First-principles data

rutile manganese difluoride (P42/mnm) by LDA+U => total magnetic moment per atom 0.00 Bohr magnetons per atom
Fe3Co10Mn (P3m1) by PET-OMat-S (machine-learned potential) (remark: without LO-TO splitting) => highest optical phonon frequency at Γ 269 cm⁻¹
Ga3PAs2 (Cc), +2.25% biaxial strain in the (010) plane, other dimensions held by r²SCAN => direction-averaged hole mass m_h (harmonic mean) 0.139 m0, strain energy 12.17 meV/atom, mean in-plane stress σ_∥ (positive = tensile) 3.905 GPa
LaNiGa2 (Cmmm), [010] axis strained uniaxially by +3.6% by r²SCAN => N(E) within ~0.2 eV of E_F 0.620 states/eV per atom
Tl3SbS3 (R3m), +2.25% [0001]/[1-100] shear strain by r²SCAN => direction-averaged hole mass m_h (harmonic mean) 0.381 m0 [observed: unstrained Tl3SbS3 (R3m): hole mass 0.88 m_e (heavy holes, 10 K, from exciton line shapes in wavelength-modulated reflection)]
Cr3C2 (Pnma) by LDA (remark: doubtful: it includes the strain energy of another functional's geometry) => formation energy from the elements -0.17 eV per atom [observed: formation enthalpy -88.8 kJ/mol (orthorhombic, 298 K)]
ordered Hf0.25Zr0.75O2 (P-4m2), biaxially strained by +1.5% in the (001) plane by PBEsol => effective mass of electrons 0.78 m0
ordered Hf0.5Zr0.5O2 (P-4m2), [001] axis strained uniaxially by -2% by PBEsol => strain energy 4.831 meV/atom, stress along the uniaxial loading direction (positive for tension) -6.893 GPa
PbSi5C3Ge3 (P3m1) by SevenNet-0 (machine-learned potential) (remark: doubtful: it relaxed to a cell whose proportions differ from the given one's by over 8%) => softest optical mode frequency at q = 0 (negative if unstable) 33.60 cm⁻¹
hexagonal lanthanum(III) bromide (P63/m), biaxially strained by +2.4% in the (0001) plane by HSE06 => computed minimum direct band gap 4.441 eV [observed: unstrained LaBr3 (P63/m): band gap 5.9 eV]
La5Pb3 (P63/mcm) by r²SCAN (remark: without LO-TO splitting) => highest optical phonon frequency at Γ 122 cm⁻¹
CdZnO2 (R3m) by LDA (remark: doubtful: it includes the strain energy of another functional's geometry) => formation energy from the elements -1.36 eV per atom
CdZn2O3 (Cm), +2.25% [100]/[010] shear strain by PBEsol => computed band gap E_g 0.17 eV
α-stannous oxide, biaxially strained by +2% in the (001) plane by r²SCAN+D3(BJ) => lattice strain perpendicular to the (001) planes -1.397 %
TlInI2 (P4/mmm) by PBEsol => unit-cell edge length a 4.110 Å, unit cell dimension c 8.232 Å, theoretical density 6.841 g/cm3, average nearest-neighbour interatomic distance 3.558 Å
LaSnAlTiO6 (F-43m), [001] axis strained uniaxially by -2.4% by PBE => effective mass of electrons 1.12 m0
NaAsTe2 (P4/mbm), at 1.5 gigapascals by PET-OMat-S (machine-learned potential) => mean atomic volume 25.7 A^3/atom
YFe2O4 (C2) by PBE+U => maximum local spin moment 4.230 μB
zinc-blende ZnTe, biaxially strained by +2.4% in the (001) plane by PET-OMat-S (machine-learned potential) => strain energy 4.985 meV/atom, mean in-plane stress σ_∥ (positive = tensile) 1.198 GPa
InGaO3 (R32) by PBEsol => effective mass of electrons 0.18 m0
ordered Al0.25In0.75N (Cm), biaxially strained by -0.75% in the (010) plane by r²SCAN => mean atomic volume 14.1 A^3/atom
GaP (gallium(III) phosphide) (R-3m), (11-20) in-plane biaxial strain of +1%, no out-of-plane cell relaxation by MACE-MPA-0+D3(BJ) (machine-learned potential) => strain energy 2.727 meV/atom, mean in-plane stress σ_∥ (positive = tensile) 2.137 GPa
HfSn2GeO8 (Cmm2) by PBEsol => computed minimum direct band gap 2.022 eV
FeNiB2 (Pmc21), +0.75% [001]/[010] shear strain by PET-MAD-S 1.6 (machine-learned potential) => strain energy 0.162 meV/atom, shearing stress 0.960 GPa